DFT results

wurtzite ZnO (P63mc), (10-10) surface, 8.5 Å film by PBE0@PBE -> calculated electronic band gap 3.37 eV [experiment: bulk ZnO (P63mc): band gap = 3.44 eV (0 K, direct)]
YLuCl6 (yttrium lutetium chloride) (#5) by vdW-DF-cx -> calculated electronic band gap 4.49 eV
Al3PAs2 (#8) by r2SCAN -> calculated electronic band gap 1.75 eV
WSeTe (#186) by r2SCAN+rVV10 -> calculated electronic band gap 0.79 eV
NiCu3 (Pmmm), (110) surface, 6.1 Å film by PBEsol -> calculated electronic band gap 0.00 eV [experiment: bulk Cu0.75Ni0.25 (alloy, Fm-3m): band gap = 0 eV (metallic, no gap)]
Ti3GeO8 (#3) by PBE -> calculated electronic band gap 2.14 eV
Ga2PAs (Cm) by HSE06@PBE -> calculated electronic band gap 1.70 eV [experiment: Ga2PAs (alloy, F-43m): band gap = 2.0 eV (300 K)]
LiNCO (#8) by HSE06@PBE -> calculated electronic band gap 6.19 eV